{"formula": "Zr₂NbRu₃Si₃", "sg": "Amm2, #38", "case": "-2% [010] uniaxial strain", "xc": "PBEsol", "V/N [Å³/atom]": 15.1}
{"formula": "Mo₄AlC₃", "sg": "P6₃/mmc, #194", "case": "+3% [11-20] uniaxial strain", "xc": "r2SCAN", "V/N [Å³/atom]": 12.3}
{"formula": "TaMnRuAl", "sg": "F-43m, #216", "xc": "LDA", "density of states N(E) averaged over approximately E_F ± 0.2 eV [states/eV per atom]": 0.884, "avg. Fermi velocity v_F [10⁵ m/s]": 2.412, "DOS spin polarization near E_F [%]": -55.01, "largest local magnetic moment (spin contribution) [Bohr magnetons]": 0.708}
{"formula": "PbZnTe₂", "sg": "P-4m2, #115", "xc": "PBE", "heat of formation [eV/atom]": -0.36}
{"formula": "hafnium zirconate", "sg": "Pc, #7", "case": "(001) plane strained biaxially by -1.6%", "xc": "PBEsol", "remark": "doubtful", "conduction-band effective mass [mₑ]": 1.35}
{"formula": "TiSi₃C₄", "sg": "P3m1, #156", "xc": "revPBE", "calculated minimum vertical band gap [eV]": 1.465}
{"formula": "PtNi3Si2", "sg": "P-3m1", "xc": "PBE", "density of states N(E) averaged over approximately E_F ± 0.2 eV [states/eV per atom]": 0.555}
{"formula": "Ni₂PtCuAl₂", "sg": "P-4m2, #115", "xc": "r2SCAN", "V/N [Å³/atom]": 15.1}
{"formula": "Ba2LaVO6", "sg": "I4/m", "xc": "LAK", "remark": "doubtful: it includes the strain energy of another functional's geometry", "heat of formation [eV/atom]": -3.14}
{"formula": "NaCl-type lutetium(III) nitride", "xc": "PBEsol", "mass density [g cm⁻³]": 12.10, "mean nearest-neighbor separation [angstrom]": 2.349, "unit-cell parameter a [angstrom]": 4.698, "mean bond length between the N site and its 6 nearest neighbours [angstrom]": 2.349, "expt.": "density = 11.59 g/cm³ (cubic, theoretical), a = 4.74 Å (B1)"}
{"formula": "TaWN₂", "sg": "Pmm2, #25", "case": "(001) plane strained biaxially by -0.75%", "xc": "r2SCAN", "unit-cell parameter a [angstrom]": 2.859, "b lattice parameter [angstrom]": 8.634, "c-axis length [angstrom]": 5.034, "mass density [g cm⁻³]": 15.74, "mean nearest-neighbor separation [angstrom]": 2.192, "minimum first-shell distance around W [angstrom]": 2.182}
{"formula": "V₃AlC₂", "sg": "P6₃/mmc, #194", "xc": "MACE-MPA-0 (machine-learned potential)", "elastic modulus C44 [GPa]": 149.8, "ν_H": 0.261, "longitudinal sound speed in the polycrystalline material [km s⁻¹]": 8.883, "transverse acoustic velocity v_T in polycrystalline form [km s⁻¹]": 5.051, "Debye temperature (elastic) [K]": 753.2}
{"formula": "Pb₂CrO₄", "sg": "I4₁/acd, #142", "xc": "PBE+U", "heat of formation [eV/atom]": -1.67}
{"formula": "silicon(IV) oxide", "sg": "C222₁, #20", "case": "(100) plane strained biaxially by -3%", "xc": "Vashishta (force field)", "V/N [Å³/atom]": 13.6, "expt.": "unstrained SiO2 (C2221): volume = 15.08 Å³/atom (diffraction)"}
{"formula": "ErZn", "sg": "Pm-3m, #221", "case": "in the unit cell of LaZn", "xc": "PBEsol", "magnetization M [Bohr magnetons per atom]": 1.21}
{"formula": "PbSnSSe", "sg": "Amm2", "case": "+1.6% uniaxial strain along [100], other dimensions held", "xc": "rev-vdW-DF2", "remark": "doubtful", "conduction-band effective mass [mₑ]": 0.14}
{"formula": "Mn2SSe", "sg": "P-6m2", "case": "at 10 GPa", "xc": "PBE", "magnetization M [Bohr magnetons per atom]": 0.00}
{"formula": "MoCl₆", "sg": "Im-3m, #229", "xc": "rev-vdW-DF2", "remark": "doubtful", "direction-averaged hole mass m_h (harmonic mean) [mₑ]": 3.180}
{"formula": "Hf2ZrNbN4", "sg": "P2/m", "xc": "SevenNet-0 (machine-learned potential)", "softest optical mode frequency at q = 0 (negative if unstable) [cm-1]": -42.86}
{"formula": "Hf₂ZrSnSe₈", "case": "atomically thin sheet", "xc": "HSE06", "remark": "doubtful: the step to a band edge, which was taken from another method's bands, may not hold here", "calculated bandgap [eV]": 0.00}
{"formula": "SnSiO₄", "sg": "P2₁/c, #14", "xc": "MACE-MPA-0 (machine-learned potential)", "V/N [Å³/atom]": 10.1}
{"formula": "calcium disilicide", "sg": "Fm-3m, #225", "xc": "PBEsol", "heat of formation [eV/atom]": 0.44, "expt.": "CaSi2 (R-3m): formation enthalpy = -113 kJ/mol (give or take 0.017, at 298 K, from vapour pressures by Knudsen effusion)"}
{"formula": "tungsten(VI) sulfide", "sg": "P-42₁m, #113", "xc": "r2SCAN", "remark": "doubtful: it includes the strain energy of another functional's geometry", "ΔE relative to P6/mmm [meV atom⁻¹]": -214.9}
{"formula": "trigonal caesium antimony chloride", "sg": "P321, #150", "case": "pressurized to 6 GPa", "xc": "revPBE+D3(BJ)", "direction-averaged hole mass m_h (harmonic mean) [mₑ]": 0.819}
{"formula": "Ti₂PdNiSi₄", "sg": "Pm, #6", "xc": "PET-OMat-S (machine-learned potential)", "heat of formation [eV/atom]": -0.44}
{"formula": "SnSi₃O₈", "sg": "Fmm2, #42", "xc": "PBE", "remark": "doubtful", "direction-averaged hole mass m_h (harmonic mean) [mₑ]": 2.027}
{"formula": "Ga2AlAs3", "sg": "P3m1", "case": "on the lattice of Ga2AlP3", "xc": "r2SCAN+D3(BJ)", "conduction-band effective mass [mₑ]": 0.34}
{"formula": "Mo4SeTe7", "sg": "P3m1", "xc": "rev-vdW-DF2", "heat of formation [eV/atom]": -0.30}
{"formula": "BaAl₄", "sg": "I4/mmm, #139", "xc": "PBE+D3(BJ)", "V/N [Å³/atom]": 22.9}
{"formula": "SnHfSiO₆", "sg": "P2, #3", "case": "-1% [010] uniaxial strain", "xc": "PBEsol", "unit-cell parameter a [angstrom]": 5.623, "b lattice parameter [angstrom]": 6.247, "c-axis length [angstrom]": 5.729, "mass density [g cm⁻³]": 3.893, "mean nearest-neighbor separation [angstrom]": 1.760, "minimum first-shell distance around Si [angstrom]": 1.625}
{"formula": "A15 V₃Sn", "xc": "PBE", "V/N [Å³/atom]": 15.3, "expt.": "volume = 15.23 Å³/atom (diffraction)"}
{"formula": "sodium tellurate(IV)", "sg": "Pma2, #28", "xc": "r2SCAN+rVV10", "calculated minimum vertical band gap [eV]": 3.440}